zinc-blende ZnTe was studied in DFT-PBEsol (remark: without LO-TO splitting), where its ω_max(Γ) equals 182 cm⁻¹. Experimentally, ZnTe (F-43m) has a highest zone-centre phonon of 177 cm⁻¹ (zinc blende, single crystal, 300 K, off-resonance Raman).
Within DFT-PBEsol, NbBGe2 [P3m1] (at the lattice parameters of VBGe2) (remark: without LO-TO splitting) is found to have an ω_max(Γ) of 440 cm⁻¹.
Within PET-OMAD-S (machine-learned potential), HgIn [R-3m] ((0001) plane strained biaxially by -2.4%) (remark: without LO-TO splitting) is found to have an ω_max(Γ) of 132 cm⁻¹.
Within PET-OMAD-S (machine-learned potential), Pt2InBi [Pmn21] (remark: doubtful: it relaxed to a cell whose proportions differ from the given one's by over 8%; without LO-TO splitting) is found to have an ω_max(Γ) of 168 cm⁻¹.